First-principles data

When MoO2 (P21/c) is measured, the volume is 10.96 Å³/atom (diffraction). According to r2SCAN, monoclinic molybdenum dioxide (MoO2) in C2/m, no. 12 has a V/N of 12.2 Å³/atom.
According to SG4, monoclinic PdGe2 in C2/m, no. 12 has a V/N of 17.1 Å³/atom.